Crystal, Space group, Case, Method, Result, expt.
PbN₃Cl, "P2₁/m, no. 11", -, HSE06, calculated largest energy gap near the Fermi level 3.828 eV; calculated gap between the highest occupied and lowest unoccupied levels 3.828 eV, -
Bi₂Se₃, "R-3c, no. 167", "substitutional antimony on the bismuth site, 1 in every 12 substituted", WC, calculated largest energy gap near the Fermi level 0.481 eV; calculated gap between the highest occupied and lowest unoccupied levels 0.481 eV, "undoped Bi2Se3 (rhombohedral, R-3m): band gap 0.3 eV (single crystal)"
SbAsS3, Pnma, "Se substituting for S (2-fold site), 1 in 24", rVV10, calculated largest energy gap near the Fermi level 1.237 eV; calculated gap between the highest occupied and lowest unoccupied levels 1.237 eV, "SbAsS3 (amorphous): optical gap 1.87 eV (film, 298 K, indirect allowed Tauc fit, after 532 nm laser illumination, optical transmission)"
Sc₃CrS₆, "R-3, no. 148", "substitutional bromine on the sulfur site, 16.7% Br doping", LDA, calculated largest energy gap near the Fermi level 0.258 eV; calculated gap between the highest occupied and lowest unoccupied levels 0.000 eV, -
LiLa₂SbO₆, "P2₁/c, no. 14", "neutral hydrogen in an interstitial position, supercell of 40 atoms", HSE06, calculated largest energy gap near the Fermi level 3.397 eV; calculated gap between the highest occupied and lowest unoccupied levels 1.521 eV; total spin moment per cell 1 μ_B; max. atomic spin moment ms 0.368 μ_B, -
ordered AlP₀.₂₅As₀.₇₅, "P3m1, no. 156", "substitutional sulfur on the arsenic site (site 2 of 3), 1 in every 12 substituted", r2SCAN, calculated largest energy gap near the Fermi level 1.798 eV; calculated gap between the highest occupied and lowest unoccupied levels 0.000 eV, -
YSc4In3N8, P2/m, "P substituting for N (next to 4 In and 2 Sc), 1 in 16", HISS, calculated largest energy gap near the Fermi level 2.067 eV; calculated gap between the highest occupied and lowest unoccupied levels 2.067 eV, -
CuInTe₂, "I-42d, no. 122", -, DD-PBE0, calculated largest energy gap near the Fermi level 0.657 eV; calculated gap between the highest occupied and lowest unoccupied levels 0.657 eV, band gap 0.95 eV
Sr₂SnO₄, "Cmce, no. 64", "substitutional rhenium on the tin site, 1 in every 4 substituted", HSE06, calculated largest energy gap near the Fermi level 2.513 eV; calculated gap between the highest occupied and lowest unoccupied levels 2.513 eV; total spin moment per cell 3 μ_B, "undoped Sr2SnO4 (Cmce): optical gap 4.6 eV (roughly, at an unstated temperature, by optical absorption)"
BaMnP₂O₇, "P-1, no. 2", "neutral phosphorus-on-manganese antisite defect, supercell of 44 atoms", HSE06, calculated largest energy gap near the Fermi level 2.988 eV; calculated gap between the highest occupied and lowest unoccupied levels 2.988 eV; total spin moment per cell 16 μ_B; max. atomic spin moment ms 4.419 μ_B, -
BiAlF₆, "R-3, no. 148", "substitutional hafnium on the bismuth site, 1 in every 4 substituted", HSE06, calculated largest energy gap near the Fermi level 6.214 eV; calculated gap between the highest occupied and lowest unoccupied levels 0.000 eV; total spin moment per cell 1 μ_B; max. atomic spin moment ms 0.151 μ_B, -
Mg₃Zn₅S₇Se, "P3m1, no. 156", "substitutional cadmium on the zinc site (site 5 of 5), 1 in every 15 substituted", B1WC, calculated largest energy gap near the Fermi level 2.772 eV; calculated gap between the highest occupied and lowest unoccupied levels 2.772 eV, -
CsK3Au2Sb2, Pm, -, r²SCAN+D3(BJ), calculated largest energy gap near the Fermi level 1.117 eV; calculated gap between the highest occupied and lowest unoccupied levels 1.117 eV, -
Li₂TlAlSe₄, "I-4, no. 82", -, HISS, calculated largest energy gap near the Fermi level 2.749 eV; calculated gap between the highest occupied and lowest unoccupied levels 2.749 eV, -
Cs₂CdSnCl₆, "Fm-3m, no. 225", -, DSH+SOC, calculated largest energy gap near the Fermi level 3.726 eV; calculated gap between the highest occupied and lowest unoccupied levels 3.726 eV, -
MgAg₂GeSe₄, "I-4, no. 82", -, SCAN+rVV10, calculated largest energy gap near the Fermi level 0.831 eV; calculated gap between the highest occupied and lowest unoccupied levels 0.831 eV, -